Calculated properties

* ScGaAl6N8 (C2/m, no. 12), +0.75% (100) biaxial strain: GGA-PBEsol calculated E_g 2.6 eV
* NaLaHf2O6 (I-42m, no. 121): BLYP volume per atom 14 A^3/atom
* Ba2ZnS3 (P-6): GGA-PBE ΔE_f -1.4 eV atom⁻¹
* Fe2Co (R32, no. 155), -0.75% (0001) biaxial strain: MEAM (force field) E_strain 1.415 meV atom⁻¹, mean in-plane stress (negative in compression) -2.704 GPa
* Ta2O5 (Cmmm, no. 65): PBE0@PBE calculated lowest direct band-gap energy E_dir 5.273 eV [lab value: Ta2O5 (Amm2): band gap 4.0 eV (powder, diffuse reflectance)]
* NbSi3C2Ge2 (P3m1): GGA-PBEsol electronic density of states near the Fermi level (within about 0.2 eV) 0.443 states/eV per atom
* HfSiN2O (Cm, no. 8): GGA-PBEsol (remark: doubtful) directionally averaged hole effective mass (harmonic mean) 1.440 m_0
* ordered Sc0.5In0.5N (P4/mmm, no. 123): r²SCAN (remark: doubtful) directionally averaged hole effective mass (harmonic mean) 0.529 m_0
* Be3CdS2Te2 (R3m, no. 160), constrained to the Be3ZnS2Te2 lattice: GGA-PBE elastic modulus C33 158.0 GPa, elastic modulus C44 27.05 GPa
* ferroelectric LiNbO3, uniaxial strain ∥ [0001]: -1.6%: GGA-PBE calculated E_g 3.5 eV [lab value: unstrained LiNbO3 (R3c): optical gap 3.8 eV (single crystal, onset of fundamental absorption, approximate)]
* Li2NbTaO6 (R3, no. 146), constrained to the Li2NbBiO6 lattice: GGA-PBE (remark: doubtful) directionally averaged hole effective mass (harmonic mean) 2.453 m_0
* La3CoO6 (Cmc21): PBE+U net magnetization 0.4 μB/atom
* face-centered cubic Mo: GGA-PBEsol (remark: doubtful: the cell is unstable against strain in DFT) elastic modulus C11 130.1 GPa, elastic modulus C12 325.0 GPa, elastic modulus C44 2.05 GPa
* Y2Sc3N5 (C2/m, no. 12), -0.75% (001) biaxial strain: PET-MAD-S 1.6 (machine-learned potential) volume per atom 13 A^3/atom
* HfNb5N6 (P-6m2): GGA-PBE electronic density of states near the Fermi level (within about 0.4 eV) 0.247 states/eV per atom
* Ir3Ni5Ge2Si6 (Pm, no. 6): GGA-PBE volume per atom 14 A^3/atom
* CdCl2-type NiCl2, -3% equibiaxial strain in (0001), other strain components zero: vdW-DF-C09 (remark: doubtful) average electron effective mass 1.29 m_0
* GeSc2Se4, freestanding sheet: vdW-DF-C09 (remark: doubtful) conduction band minimum below the vacuum level 5.0 eV
* Hg4Cr2As3I3 (Pm, no. 6): GGA-PBEsol shortest Hg–X distance (X in the first shell) 2.511 Å, d_max from Hg to its first coordination shell 3.326 Å
* PbCdSSe (R3m): GGA-PBE average electron effective mass 0.50 m_0
* Ga2AlPAs2 (I-4m2, no. 119), +3% (001) biaxial strain: GFN1-xTB (tight binding) volume per atom 23 A^3/atom
* V3O4 (Fd-3m, no. 227), +1.2% (001) biaxial strain: MACE-MPA-0 (machine-learned potential) volume per atom 12 A^3/atom
* ScYTa2O8 (C2, no. 5): r²SCAN volume per atom 12 A^3/atom
* LiYNCl (R3m, no. 160): LDA directionally averaged hole effective mass (harmonic mean) 1.742 m_0
* Al2CoCu (P4/mmm, no. 123), uniaxial strain ∥ [110]: +0.8%: LDA calculated E_g 0.0 eV
* W3MoO12 (P4/mmm), +1.12% shear strain between [100] and [001]: GGA-PBEsol (remark: doubtful: the gap is so narrow that the bands may be inverted) average electron effective mass 0.21 m_0
* HfCoNi2Si4 (Pm, no. 6), uniaxial strain ∥ [100]: +2%: GGA-PBEsol calculated E_g 0.0 eV
* ordered Hf0.5Zr0.5N (P4/mmm, no. 123), 6 GPa: GGA-PBEsol electronic density of states near the Fermi level (within about 0.2 eV) 0.300 states/eV per atom, average electron speed at the Fermi level 10.32 10⁵ m/s
* MgAg3 (P6_3/mmc, no. 194), constrained to the MgCd3 lattice: GGA-PBEsol Fermi-level density of states 0.274 states/eV per atom
* ordered NiSi0.25Ge0.75 (Cm, no. 8): r²SCAN+rVV10 ΔE_f -0.3 eV atom⁻¹
* ordered Cd0.5Zn0.5Se (P-4m2, no. 115): PBE+D3(BJ) volume per atom 26 A^3/atom
* In3PSb2 (I4/mmm, no. 139), 2 GPa: GGA-PBEsol electronic density of states near the Fermi level (within about 0.2 eV) 0.569 states/eV per atom